| compound | symmetry | functional | mean atomic volume [Å^3/atom] | measured |
|---|---|---|---|---|
| Cs2ZrF6 | P-3m1 | GGA-PBE | 20.9 | volume 19.81 Å³/atom (diffraction) |
| MgCdZn$_2$O$_4$ | Pm | PBE+D3(BJ) | 13.1 | - |
| MgCdZnS3 | Cmc21 | GGA-PBE | 23.1 | - |
| In2PAs | P3m1 | MACE-MPA-0+D3(BJ) (machine-learned potential) | 27.2 | - |
| Y3In4AlN8 | C222 | SevenNet-l3i5+D3(BJ) (machine-learned potential) | 12.9 | - |
| PbSi$_5$Ge$_3$C$_3$ | Cm | r²SCAN | 16.7 | - |
| Rb$_2$CrF$_6$ | Fm$\bar{3}$m | LAK | 16.4 | volume 17.20 Å³/atom (diffraction) |
| Cr$_2$MoSi | Ama2 | MACE-MPA-0 (machine-learned potential) | 12.6 | - |
| Ba$_2$Mg$_3$HfZrCo$_2$ | Pm | GGA-PBE | 25.4 | - |
| Cs2SnI6 | Fm-3m | PET-OMat-S (machine-learned potential) | 48.8 | volume 43.67 Å³/atom (293 K, diffraction) |
| ε-Cu$_3$Sn | Pmmn | PET-OMat-S (machine-learned potential) | 14.5 | volume 14.05 Å³/atom (diffraction) |
| ScInAlN$_3$ | P3m1 | GGA-PBEsol | 10.7 | - |
| bct Si | I4/mmm | GFN1-xTB (tight binding) | 23.1 | Si (Fd-3m): volume 20.02 Å³/atom (diffraction) |
| GaAlNP | P3m1 | MACE-MPA-0 (machine-learned potential) | 15.8 | - |
| La$_4$N$_2$S$_3$ | Pnnm | GGA-PBE | 24.1 | - |
| ordered Ta$_{0.25}$Nb$_{0.75}$N | C2 | AM05 | 10.7 | - |